Relaxed structures from a DFT study of 2H-MoTe2 (P63/mmc) with V on 4.17% of the Mo sites (5.4×10²⁰ cm⁻³); bulk layered crystal, periodic array of neutral dopants, at the undoped r2SCAN+rVV10 lattice

They can include metastable forms, forms that only their symmetry keeps from distorting, and reference structures, such as a clean host or a free molecule. Many lattices were held, and may come from another functional.

A doped cell (23 Mo, 48 Te and 1 V atoms, net moment 0.7 μB), relaxed in r2SCAN+rVV10 on the undoped crystal's lattice:
72
Lattice="0 12.2706 0 -10.6266 6.1353 0 0 0 14.1809" pbc="T T T"
Te -7.077 4.086 1.744
Te -3.54 4.089 1.748
Te -5.306 7.153 1.744
Te -1.77 7.167 1.744
Te -7.087 10.224 1.748
Te -3.55 10.222 1.744
Te 0 10.228 1.748
Te -8.856 13.302 1.744
Te -5.321 13.288 1.744
Te -1.756 1.031 1.785
Te 0 4.072 1.785
Te -8.871 7.167 1.785
V 0 2.045 3.545
Mo -5.31 5.111 3.545
Mo -1.789 5.14 3.545
Mo -7.052 8.182 3.545
Mo -3.542 8.18 3.545
Mo 0 8.184 3.545
Mo -5.316 11.246 3.545
Mo -1.785 11.219 3.545
Mo -8.838 11.275 3.545
Mo -7.084 14.316 3.545
Mo -3.574 14.318 3.545
Mo -8.841 17.354 3.545
Te -1.756 1.031 5.305
Te -7.077 4.086 5.347
Te -3.54 4.089 5.342
Te 0 4.072 5.305
Te -8.871 7.167 5.305
Te -5.306 7.153 5.347
Te -1.77 7.167 5.347
Te -7.087 10.224 5.342
Te -3.55 10.222 5.347
Te 0 10.228 5.342
Te -8.856 13.302 5.347
Te -5.321 13.288 5.347
Te -3.541 2.045 8.838
Te 0 2.045 8.838
Te -8.856 5.114 8.838
Te -5.313 5.113 8.84
Te -1.77 5.112 8.838
Te -7.086 8.18 8.838
Te -3.542 8.18 8.84
Te 0 8.181 8.84
Te -8.857 11.247 8.838
Te -5.313 11.248 8.84
Te -1.771 11.249 8.838
Te -7.084 14.316 8.84
Mo -1.771 1.023 10.636
Mo -7.086 4.091 10.636
Mo -3.541 4.089 10.636
Mo 0 4.09 10.636
Mo -8.856 7.158 10.636
Mo -5.315 7.159 10.636
Mo -1.771 7.156 10.636
Mo -7.086 10.225 10.636
Mo -3.541 10.226 10.636
Mo 0 10.227 10.636
Mo -8.855 13.292 10.636
Mo -5.312 13.294 10.636
Te -3.541 2.045 12.433
Te 0 2.045 12.433
Te -8.856 5.114 12.433
Te -5.313 5.113 12.431
Te -1.77 5.112 12.433
Te -7.086 8.18 12.433
Te -3.542 8.18 12.431
Te 0 8.181 12.431
Te -8.857 11.247 12.433
Te -5.313 11.248 12.431
Te -1.771 11.249 12.433
Te -7.084 14.316 12.431

A doped cell (23 Mo, 48 Te and 1 V atoms), relaxed in r2SCAN+rVV10 on the undoped crystal's lattice:
72
Lattice="0 12.2706 0 -10.6266 6.1353 0 0 0 14.1809" pbc="T T T"
Te -7.072 4.082 1.744
Te -3.534 4.084 1.747
Te -5.301 7.148 1.743
Te -1.762 7.158 1.743
Te -7.078 10.219 1.748
Te -3.54 10.216 1.743
Te -8.848 13.294 1.744
Te -5.311 13.282 1.742
Te -10.619 16.356 1.748
Te -1.745 1.027 1.784
Te -8.87 7.164 1.787
Te -10.619 10.199 1.783
Mo -5.304 5.106 3.544
Mo -1.78 5.131 3.543
V -10.624 8.179 3.544
Mo -7.048 8.178 3.545
Mo -3.534 8.173 3.544
Mo -5.307 11.241 3.544
Mo -1.775 11.214 3.545
Mo -8.831 11.265 3.544
Mo -10.619 14.312 3.545
Mo -7.076 14.309 3.544
Mo -3.565 14.312 3.542
Mo -8.837 17.35 3.545
Te -1.746 1.028 5.303
Te -7.071 4.081 5.344
Te -3.533 4.083 5.339
Te -5.301 7.148 5.345
Te -8.87 7.165 5.301
Te -1.762 7.158 5.345
Te -10.62 10.199 5.305
Te -7.078 10.219 5.341
Te -3.541 10.216 5.345
Te -8.848 13.294 5.344
Te -5.31 13.283 5.345
Te -10.619 16.356 5.342
Te -3.541 2.045 8.836
Te 0 2.045 8.836
Te -8.856 5.114 8.836
Te -5.314 5.113 8.838
Te -1.77 5.112 8.836
Te -7.086 8.18 8.836
Te -3.543 8.181 8.838
Te 0 8.181 8.838
Te -8.857 11.247 8.836
Te -5.313 11.248 8.838
Te -1.771 11.25 8.836
Te -7.084 14.316 8.838
Mo -1.771 1.023 10.634
Mo -7.086 4.091 10.634
Mo -3.541 4.09 10.634
Mo 0 4.09 10.634
Mo -8.856 7.158 10.634
Mo -5.315 7.159 10.634
Mo -1.771 7.156 10.634
Mo -7.086 10.225 10.634
Mo -3.541 10.226 10.634
Mo 0 10.227 10.634
Mo -8.855 13.292 10.634
Mo -5.312 13.294 10.634
Te -3.541 2.045 12.432
Te 0 2.045 12.432
Te -8.856 5.115 12.432
Te -5.313 5.113 12.43
Te -1.77 5.112 12.432
Te -7.086 8.18 12.432
Te -3.542 8.181 12.43
Te 0 8.18 12.43
Te -8.857 11.247 12.432
Te -5.313 11.248 12.43
Te -1.771 11.25 12.432
Te -7.084 14.316 12.43
